Computed values

wolframite-type indium tantalate by DFT (r2SCAN) => elastic constant C33 314 GPa, elastic constant C44 79.5 GPa, elastic constant C66 75.1 GPa
A15 IrTi3 by SCAN => formation energy -0.73 eV per atom
Cs2CuNbSe4 (Fddd), on the r2SCAN+rVV10 structure by r²SCAN+rVV10 with independent particles and HSE06's gap, where absorption reaches 1 per μm (remark: by direct transitions alone, 0.37 eV above the indirect gap) => theoretical optical gap 2.91 eV
Sr (Fm-3m) by LAK => lattice constant a 6.116 Å [lab value: a = 6.08 Å (fcc, 298 K)]
sulvanite-type copper niobium selenide by RPBE => volume 24.8 Å³ per atom
monoclinic gallium trichloride (C2/m, No. 12) by r²SCAN0 => formation energy -1.36 eV per atom [lab value: formation enthalpy -525 kJ/mol (298 K, thermochemical tables)]
tetragonal InPS4 (I-4, No. 82) by r²SCANh => lattice constant a 5.746 Å, lattice constant c 9.044 Å [lab value: a = 5.623, c = 9.058 Å (diffraction)]
hexagonal Ge3Lu5 (P63/mcm, No. 193) by DFT (PBEsol) => lattice constant a 8.195 Å, lattice constant c 6.121 Å [lab value: a = 8.24, c = 6.17 Å (hexagonal)]
KYbSiS4 (P21) by DFT (PBEsol) => volume 23.8 Å³ per atom [lab value: volume 24.10 Å³/atom (298 K, diffraction)]
tetragonal ClNa3O4W (P4/nmm, No. 129) by DFT (r2SCAN) => cohesive energy 4.93 eV per atom
TiAl3-type Pd3Ta by vdW-DF2 => lattice constant a 4.032 Å, lattice constant c 8.297 Å [lab value: a = 3.88, c = 7.978 Å (D022)]
rock-salt CaSe (Fm-3m) by DFT (PBEsol) => elastic constant C33 118 GPa, elastic constant C44 27.4 GPa, elastic constant C66 27.4 GPa
monoclinic ordered Ba0.6Sr0.4TiO3 (C2/m, No. 12) by r²SCANh => formation energy -3.44 eV per atom
α-silver gallium oxide (R-3m, No. 166) by DFT (LDA) => lattice constant a 2.949 Å, lattice constant c 18.317 Å [lab value: a = 2.991, c = 18.555 Å (3-layer polytype, powder XRD)]
rhombohedral bismuth telluride (R-3m, No. 166) by DFT (LDA) => formation energy -0.21 eV per atom [lab value: formation enthalpy -79.21 kJ/mol (powder, 298 K, EMF of concentration cells)]
monoclinic In2Li2S6Si (Cc, No. 9) by HSE06+D3 => volume 20.7 Å³ per atom [lab value: volume 21.87 Å³/atom (296 K, diffraction)]
monoclinic Cl5Pb2Rb (P21/c, No. 14), using the r2SCAN-rVV10 relaxed structure by r²SCAN0 => theoretical band gap 5.58 eV [lab value: band gap 4.83 eV (monoclinic)]
rhombohedral zinc silicate (R-3, No. 148) by optB86b-vdW => formation energy -2.15 eV per atom [lab value: formation enthalpy -1636.5 kJ/mol (willemite, 298 K)]
Nb2CAs MAX phase (P63/mmc) by HSEsol => lattice constant a 3.294 Å, lattice constant c 11.795 Å [lab value: a = 3.322, c = 11.911 Å (293 K, powder XRD)]
K (Im-3m) by rVV10 => volume 67.7 Å³ per atom [lab value: volume 72.23 Å³/atom (78 K, diffraction)]
UAl3 (Pm-3m) by r²SCAN+D4 => spin moment of U 2.29 μB
Zn3P2S8 (P-4n2), on the r2SCAN structure by LAK => theoretical least direct gap 2.99 eV [lab value: band gap 3.12 eV (optical)]
AlCNb2 MAX phase (P63/mmc, No. 194) by AM05 => longitudinal speed of sound 7.34 km/s, transverse speed of sound 4.35 km/s, Debye temperature 590 K [lab value: longitudinal speed of sound 7.125 km/s (polycrystal, ultrasonic speeds of sound), transverse speed of sound 4.306 km/s (polycrystal, ultrasonic speeds of sound), Debye temperature 540 K (polycrystal, calorimetric, low-temperature heat capacity)]
rocksalt sodium fluoride by MS2 => lattice constant a 4.603 Å [lab value: a = 4.61 Å (rocksalt)]
Zr2SnC MAX phase (P63/mmc) by r²SCAN+D4 => formation energy -0.90 eV per atom
alpha-calcium fluoride by optB88-vdW => lattice constant a 5.456 Å [lab value: a = 5.45 Å]
monoclinic CuIn3K2Se6 (C2/c, No. 15), using the r2SCAN-rVV10 relaxed structure by DD-r²SCANH with spin-orbit coupling => theoretical least direct gap 2.18 eV
hexagonal cesium manganese bromide (P63/mmc, No. 194) by DFT (PBE) => formation energy -1.25 eV per atom
Tl2O3 (Ia-3) by DFT (PBEsol) => volume 14.9 Å³ per atom [lab value: volume 14.62 Å³/atom (diffraction)]
chalcopyrite CuAlSe2 (I-42d) by OFR2 => volume 21.2 Å³ per atom [lab value: volume 21.54 Å³/atom (diffraction)]
monoclinic zirconium tetrachloride (P2/c, No. 13) by vdW-DF2 => volume 29.3 Å³ per atom [lab value: volume 27.82 Å³/atom (diffraction)]
manganese metasilicate clinopyroxene by revTPSS => formation energy -2.25 eV per atom [lab value: MnSiO3 (amorphous): formation enthalpy -307.2 kcal/mol (298 K, glassy)]